Formula & Symmetry & Case & Method & Bulk elastic modulus [GPa] & experiment \\
\hline
PtGa & P63/mmc & - & r²SCAN & 151 & - \\
rock-salt ScAs & Fm-3m & no spin & r²SCAN & 92 & - \\
VPd₅Cu₂ & P4/mmm & - & r²SCAN & 179 & - \\
CeTaC₂ & R3̄m & - & r²SCAN & 218 & - \\
CdGa₂SnSb₄ & I4̄ & - & r2SCAN+rVV10 & 50 & - \\
Na₂Mg(SO₃)₂·2H₂O & P1̄ & - & r2SCAN+rVV10 & 34 & - \\
Be₈Ni₈Cr₁₄UO₄₀ & P2/m & - & r²SCAN & 193 & - \\
Ni₂Pd₁₆B₃ & C2/m & - & r²SCAN & 172 & - \\
α-quartz SiO2 & P3121 & - & r²SCAN & 38 & bulk modulus = 39 GPa (quartz, 298 K) \\
vanadium(IV) selenide & Pnnm & - & r2SCAN+D4 & 81 & VSe2 (1T trigonal, P-3m1): bulk modulus = 46.5 GPa (300 K, high-pressure powder x-ray diffraction) \\
Dy₂MoO₅ & P2/m & - & r²SCAN & 167 & - \\
α-CsHF2 & I4/mcm & - & r²SCAN & 23 & - \\
Be₄MnO₅ & R3m & - & r2SCAN+U & 189 & - \\
TiVMnC & I4mm & - & r²SCAN & 145 & - \\
Mn₂HfSnO₆ & R3 & - & r2SCAN+U+rVV10 & 164 & - \\
Al₂BiP & I4̄2d & - & r2SCAN+rVV10 & 66 & - \\